First-principles data

Crystal, Space group, Method, Average volume per atom [A^3/atom], expt.
scheelite-type YTaO₄, -, r2SCAN, 12.3, YTaO4 (P2/c): volume 12.22 Å³/atom (diffraction)
zabuyelite (Li₂CO₃), -, HSE06, 9.8, volume 9.74 Å³/atom (diffraction)
intermetallic HfRhPb, F4̄3m, r2SCAN, 21.7, -
AlPS₄, P222, r2SCAN+rVV10, 25.2, volume 23.99 Å³/atom (diffraction)
Ti3As, Pm-3n, PBE, 15.8, -
sodium europium selenide (NaEuSe₂), R3̄m, r2SCAN, 27.0, -
ZrTiNi2Si2, Pmn21, r2SCAN, 13.9, -
scandium titanium carbide (Sc₂Ti₃C₅), C2/m, PBE, 11.1, -
EuCr2B6, Immm, r2SCAN, 9.3, -
ThNCl, P4/nmm, r2SCAN, 19.5, -
ThSi2, I41/amd, r2SCAN+rVV10, 20.4, volume 20.35 Å³/atom (diffraction)
thallium copper niobium sulfide (Tl₂CuNbS₄), Fddd, r2SCAN+rVV10, 25.3, -
praseodymium aluminum silicide (PrAl₂Si₂), P3̄m1, PBE, 21.4, -
double perovskite Cs₂NaScBr₆, -, r2SCAN+rVV10, 33.1, -
lutetium titanium germanide (LuTiGe), I4/mmm, r2SCAN, 20.0, -
intermetallic Ca₂ZrCu₄, R3̄m, r2SCAN, 22.1, -
Mn4Ni3Cu3Si2, P-6m2, r2SCAN, 12.3, -
CaBe₄CN₂, P4/mmm, r2SCAN+rVV10, 8.1, -
Ba₃H₄Cl, R3, r2SCAN+rVV10, 22.9, -
CuMo₆S₈ Chevrel phase, -, r2SCAN, 18.0, -
Sr₂BN₂Br, R3̄m, r2SCAN, 21.7, -
cesium chromium vanadium chloride (Cs₂CrVCl₆), C2/m, r2SCAN+U, 28.4, -
TlMnPO₄, Pna2₁, r2SCAN+U, 15.6, -
intermetallic Co₆NiRh, P6̄m2, r2SCAN, 11.2, -